DFT results

According to DFT-HSE06, the W-In compound WIn$_{8}$ [I4/mmm] has a computed VBM–CBM gap of 0.0 eV.
According to HSE03, the Pd-Cu-Li compound PdCu$_{2}$Li$_{2}$ [R$\bar{3}$m] has a computed VBM–CBM gap of 0.0 eV.
According to DFT-HSE06, NaSrTiBiO$_{6}$ [F$\bar{4}$3m] has a computed VBM–CBM gap of 2.6 eV.
According to DFT-HSE06, BaCuSeF [P4/nmm] has a computed VBM–CBM gap of 2.6 eV. In the lab, BaCuSeF (P4/nmm) shows a band gap of 3.0 eV (298 K, bulk sample, undoped).
At the DFT-r2SCAN level, Mg$_{2}$Hg$_{5}$STe$_{6}$ [Cm] shows a computed VBM–CBM gap of 0.3 eV.
According to DFT-HSE06, Mg5Y3 [I4/mmm] (on the lattice of Mg5Sc3) has a computed VBM–CBM gap of 0.0 eV.
At the HSE06+D3 level, C$_{4}$H$_{5}$N$_{3}$O$_{5}$ [P$\bar{1}$] (-1.5% biaxial strain in the (001) plane) shows a computed VBM–CBM gap of 3.7 eV.
According to DFT-PBEsol, titanium indium chloride (TiInCl$_{6}$) [R$\bar{3}$] has a computed VBM–CBM gap of 0.0 eV.
At the PBEsol+D3 level, Rb$_{2}$AgAuCl$_{5}$F [Fmm2] shows a computed VBM–CBM gap of 0.2 eV.
At the DFT (LDA) level, Sb$_{2}$AsS$_{2}$ [C2/m] (remark: doubtful: the gap is so narrow that the bands may be crossed or inverted) shows a computed VBM–CBM gap of 0.1 eV.
According to HSE06+D3(BJ), C2H6O6 [P21/c] has a computed VBM–CBM gap of 5.4 eV.
According to sX-LDA, CsKLaBiS$_{4}$ [P2/m] (on the lattice of CsKLaBiSe4) has a computed VBM–CBM gap of 2.1 eV.
According to WC, Li$_{3}$SbO$_{4}$ [I4/mmm] has a computed VBM–CBM gap of 1.4 eV.
At the DFT-PBEsol level, manganese cobalt gallium silicide (Mn$_{4}$Co$_{2}$GaSi) [P$\bar{4}$m2] (+2.4% biaxial strain in the (001) plane) (remark: doubtful) shows a computed VBM–CBM gap of 0.0 eV.
According to DFT-PBEsol, gallium aluminum arsenide (Ga$_{5}$Al$_{3}$As$_{8}$) [R3m] has a computed VBM–CBM gap of 0.7 eV.
According to DFT-PBEsol, Sr2Ca2Sb2S [I4/mmm] has a computed VBM–CBM gap of 0.7 eV.
At the N12 level, Co2Ru4Ni6Cu3 [C2/m] shows a computed VBM–CBM gap of 0.0 eV.
At the PBEsol+DMFT level, the Zr-Nb-Ga compound Zr$_{4}$NbGa$_{3}$ [I4/mmm] shows a computed VBM–CBM gap of 0.0 eV.
According to DFT-r2SCAN, AuPd2CuSn2 [P3m1] (+1% uniaxial strain along [1-100], other dimensions held) has a computed VBM–CBM gap of 0.0 eV.
According to vdW-DF, MnPtCu2 [P4/mmm] has a computed VBM–CBM gap of 0.0 eV.
According to M06, zinc-blende MgTe has a computed VBM–CBM gap of 4.1 eV. In the lab, it shows a band gap of 3.6 eV.
According to mBEEF, Sr2LuInTe4 [P2/m] (on the lattice of Sr2LaInTe4) has a computed VBM–CBM gap of 0.7 eV.
At the DFT-HSE06 level, barium strontium manganese oxide (Ba$_{2}$SrMnO$_{6}$) [Fm$\bar{3}$m] shows a computed VBM–CBM gap of 0.0 eV.
According to DFT-r2SCAN, In$_{5}$N$_{3}$As$_{2}$ [I4/mmm] (at 12 GPa) has a computed VBM–CBM gap of 0.0 eV.
According to DFT-r2SCAN, vanadium oxide (VO) [F$\bar{4}$3m] (remark: not the ground state) has a computed VBM–CBM gap of 0.0 eV.
At the HISS level, the Pd-Cd compound Pd$_{7}$Cd [Fm$\bar{3}$m] (+1.2% biaxial strain in the (110) plane) shows a computed VBM–CBM gap of 0.0 eV.
At the r2SCAN50 level, cesium indium chromium bromide (Cs$_{2}$InCrBr$_{6}$) [Fm$\bar{3}$m] (remark: not the ground state) shows a computed VBM–CBM gap of 3.7 eV.
At the DFT-HSE06 level, IrCo3CuAl3 [P4mm] shows a computed VBM–CBM gap of 0.0 eV.
According to DFT-HSE06, Sn2GeS6 [R-3] (at 1 GPa) has a computed VBM–CBM gap of 2.0 eV.
At the mBJ level, C$_{2}$N$_{2}$Te$_{3}$ [Pnma] shows a computed VBM–CBM gap of 1.9 eV.
According to DFT-r2SCAN, Lu$_{3}$SbO$_{3}$ [C2/m] (on the lattice of Gd3SbO3) has a computed VBM–CBM gap of 0.4 eV.
According to DFT-HSE06, Co2Pt3Ni3 [Cm] has a computed VBM–CBM gap of 0.0 eV.